DFT (PBEsol) predicts that CuCdScS3 in Cm (on the lattice of CuCdGaS3) has a lowest Γ-point phonon frequency excluding acoustic modes (imaginary reported as negative) of 10.35 cm^-1. MACE-MPA-0 (machine-learned potential) predicts that Ba5SrB2P2O6 in P-6m2 has an aggregate shear-wave velocity VS of 2.563 km s⁻¹ and an elastic-constant Debye temperature TD of 303.3 K. PET-OMat-S (machine-learned potential) gives Rh₃In in Pm3̄m, No. 221 (on the lattice of Pt3In) a lowest Γ-point phonon frequency excluding acoustic modes (imaginary reported as negative) of 82.30 cm^-1. DFT (PBEsol) predicts that copper diselenide in P6₃/mmc, No. 194 has a ρ0 × λ (∥ c) of 11.02 10⁻¹⁶ Ω m². r2SCAN+SOC predicts that Cu3Au-type Pt₃In (+3.6% uniaxial strain along [001]) (remark: doubtful) has an E_strained − E_unstrained of 9.962 meV per atom. Experimentally, SrTiO3 (Pm-3m) has a volume of 11.91 Å³/atom (diffraction). MACE-MPA-0 (machine-learned potential) gives STO in P2₁/m, No. 11 a volume of 16.5 Å3/atom. r2SCAN meta-GGA predicts that BaPbTe₂ in R3m, No. 160 has a volume of 39.4 Å3/atom. DD-RSH-CAM predicts that magnesium cyanamide in Pnma, No. 62 (at 1.5 GPa) has a calculated lowest direct bandgap of 7.202 eV. r2SCAN+SOC predicts that Mo₃RuCN₃ in Pm, No. 6 (remark: doubtful: it includes the strain energy of another functional's geometry) has a ΔHf of -0.19 eV per atom. r2SCAN meta-GGA gives Ta₃W₂Cu in P4/mmm, No. 123 an a-axis length of 3.240 Å, a length of lattice vector c of 9.279 Å, a ρ_calc of 16.61 g cm⁻³, a mean NN distance of 2.752 Å and an average distance from Cu to its 14 nearest neighbors of 2.918 Å. In the lab, Li2MgBr4 (Cmmm) shows a = 7.779, b = 11.043, c = 3.865 Å (318 K, neutron powder diffraction, on the paper's own axes). HSE06 hybrid DFT predicts that Li₂MgBr₄ in Cmmm, No. 65 has an a-axis length of 7.825 Å, a unit-cell edge length b of 11.05 Å, a length of lattice vector c of 3.863 Å, a ρ_calc of 3.558 g cm⁻³, a mean NN distance of 2.692 Å and a shortest Li–X distance (X in the first shell) of 2.751 Å. r2SCAN meta-GGA predicts that La4Sn3PbO4 in I4mm has a ρ_calc of 6.916 g cm⁻³, a mean NN distance of 2.634 Å, an a-axis length of 5.813 Å, a length of lattice vector c of 16.81 Å, an average distance from Sn to its 4 nearest neighbors of 3.152 Å and an average distance from Pb to its 4 nearest neighbors of 3.163 Å.